formula  symmetry  system  expt.  functional  remark  result
In5P2As3  C2  (100) surface, 4.7 Å film  In5P2As3 (alloy, F-43m): band gap 0.79 eV (film, 77 K, photoluminescence)  HISS  -  theoretical direct band gap 0.915 eV
cubic MgYCu₂  Fm3̄m, No. 225  (110) surface, 4.6 Å film  -  HSE06 hybrid DFT  doubtful: it includes the strain energy of another functional's geometry  surface energy σ 1.07 J m⁻²
Ta3ReS6Se2  Cm  P substituting for Se, 1 in 4  -  MS0  -  DOS near E_F (about ±0.4 eV) 0.322 states/eV per atom
tetragonal Hf₂TiNi  P4/mmm, No. 123  (110) surface, 4.4 Å film  -  SG4  -  DOS near E_F (about ±0.2 eV) 1.120 states/eV per atom